Simulation summary

monoclinic GeZnO2 in P2_1/m by DFT-LDA (remark: doubtful: it includes the strain energy of another functional's geometry) => ΔHf -1.4 eV atom⁻¹
Co3RuGeSi3 in R3 by PW91 (remark: doubtful: it includes the strain energy of another functional's geometry) => ΔHf -0.4 eV atom⁻¹
Ba2Fe3As4 in Ibam by DFT (PBE) => ΔHf -0.6 eV atom⁻¹
tetragonal Mn3FeNi12 in P4/mmm by PW91 (remark: doubtful: it includes the strain energy of another functional's geometry) => ΔHf -0.1 eV atom⁻¹
orthorhombic ordered Hf0.5Zr0.5Si2 in F222 by DFT (PBE) => ΔHf -0.5 eV atom⁻¹
trigonal CSi7 in P3m1 by WC => ΔHf 0.2 eV atom⁻¹
orthorhombic CsRbPbBrI5 in Imm2 by DFT (PBEsol) => ΔHf -1.0 eV atom⁻¹
rhombohedral GaAlAsSb in R3m by PET-MAD-S 1.6+D3(BJ) (machine-learned potential) => ΔHf -0.4 eV atom⁻¹
rhombohedral ordered In0.5Ga0.5O in R3m by MACE-MPA-0 (machine-learned potential) (remark: doubtful: it includes the strain energy of another functional's geometry) => ΔHf -1.4 eV atom⁻¹
hexagonal ZrCrNi2B2 in P-62m by DFT (PBE) => ΔHf -0.4 eV atom⁻¹
Hf4ZrN5 in R-3m by PET-OMat-S (machine-learned potential) => ΔHf -1.8 eV atom⁻¹
hexagonal YMg2 in P6_3/mmc by DFT (PBE) => ΔHf -0.1 eV atom⁻¹; vs experiment: formation enthalpy -36.01 kJ/mol (calorimetry)
cubic CsTe2O6 in Fd-3m by DFT (PBE) => ΔHf -1.1 eV atom⁻¹
CsKCr2F8 in P4/nmm by PBE+U => ΔHf -3.1 eV atom⁻¹
tetragonal ordered AlAs0.5Sb0.5 in P-4m2 by r2SCAN meta-GGA => ΔHf -0.4 eV atom⁻¹
rhombohedral Al4NPAs2 in R3m by DFT (PBEsol) => ΔHf -0.4 eV atom⁻¹
monoclinic InGaAsBi in Cm by vdW-DF-C09 => ΔHf 0.0 eV atom⁻¹
monoclinic Hf3NiSi4 in Pm by revPBE (remark: doubtful: it includes the strain energy of another functional's geometry) => ΔHf -0.5 eV atom⁻¹
orthorhombic YPb2NbO6 in Amm2 by DFT (PBEsol) => ΔHf -2.4 eV atom⁻¹
In2GaAlSb4 in Cm by PBE+D3 => ΔHf -0.1 eV atom⁻¹
CuCd2GaSe4 in I-42m by r2SCAN meta-GGA => ΔHf -0.6 eV atom⁻¹
HfTaSi in Pnma by PW91 (remark: doubtful: it includes the strain energy of another functional's geometry) => ΔHf -0.7 eV atom⁻¹
In2GaPAs2 in P3m1 by DFT (PBE) => ΔHf -0.3 eV atom⁻¹
cubic Ag3SbTe4 in Pm-3m by PET-OMat-S (machine-learned potential) => ΔHf 0.1 eV atom⁻¹
trigonal ordered In0.5Ga0.5Sb in P3m1 by DFT (PBEsol) => ΔHf -0.1 eV atom⁻¹
cubic PbV2SnO6 in Fm-3m by DFT (PBEsol) => ΔHf -2.0 eV atom⁻¹
hexagonal tantalum nitride in P6_3/mmc by r²SCAN+rVV10 => ΔHf -1.2 eV atom⁻¹; vs experiment: TaN (phase not stated): formation enthalpy -58.2 kcal/mol, or -1.26 eV/atom (298 K)
orthorhombic lanthanum phosphate in Cmcm by SevenNet-l3i5 (machine-learned potential) => ΔHf -2.7 eV atom⁻¹; vs experiment: LaPO4 (monoclinic, P21/c): formation enthalpy -1912.5 kJ/mol (298 K)
TaNbTe8 in P422 by DFT-LDA (remark: doubtful: it includes the strain energy of another functional's geometry) => ΔHf -0.3 eV atom⁻¹
AgS in C2/c by PW91 => ΔHf 0.0 eV atom⁻¹
TiMoCo4 in F-43m by DFT (PBEsol) => ΔHf -0.1 eV atom⁻¹
orthorhombic CaMnB3O7 in Cmme by PBE+U => ΔHf -2.8 eV atom⁻¹